Q: What does rev-vdW-DF2 give for AlGa₇Se₅Te₃ (P3m1) (pressure: 8 GPa)?
A: The cell volume per atom is 22.9 Å³ per atom.

Q: What does OFR2 give for La₂Ni₃Sb₄Zn (P4̄m2) (uniaxial [110] strain of +1%)?
A: The calculated bandgap is 0.00 eV.

Q: What does HSE06 give for Al₄Ni₅W (P4/mmm) (-3% isotropic strain within the (001) plane)?
A: The calculated bandgap is 0.00 eV.

Task: estimate the HSE06 result for indium oxide (C2/m) (+3% isotropic strain within the (001) plane).
Answer: calculated bandgap 2.06 eV
Experiment gives unstrained In2O3 (cubic, Ia-3) a band gap of 2.8 eV.

Q: What does SCAN0 give for cubic cesium lead bromide?
A: The cell volume per atom is 41.1 Å³ per atom.
Experiment gives it a volume of 40.45 Å³/atom (diffraction).

Task: estimate the PBEsol+SOC result for Ba₂HgO₆Ru (Fm3̄m).
Answer: net magnetization 0.20 μ_B/atom

Task: estimate the rVV10 result for C7Cl5N (Pc).
Answer: cell volume per atom 17.8 Å³ per atom

Task: estimate the PBEsol+DMFT result for BaV3O8 (P21/m).
Answer: calculated bandgap 0.58 eV

Q: What does EAM (force field) give for AlAu₅ (P4/mmm) ((001) in-plane biaxial strain of +1.6%, no out-of-plane cell relaxation)?
A: The elastic strain energy is 7.257 meV/atom and the mean in-plane normal stress in the tension-positive convention is 4.067 GPa.

Task: estimate the r2SCAN+rVV10 result for HfMnPd (I4mm) (remark: not the ground state).
Answer: heat of formation -0.46 eV per atom

Q: What does PET-OMAD-S (machine-learned potential) give for lithium orthotantalate (I4̄3m)?
A: The cell volume per atom is 9.2 Å³ per atom.
In experiments on Li3TaO4 (C2/c), the volume is 9.43 Å³/atom (293 K, diffraction).

Q: What does r2SCAN give for C₄H₁₀Se (P1) (+0.5% isotropic strain within the (010) plane) (remark: doubtful)?
A: The me* is 1.08 m₀.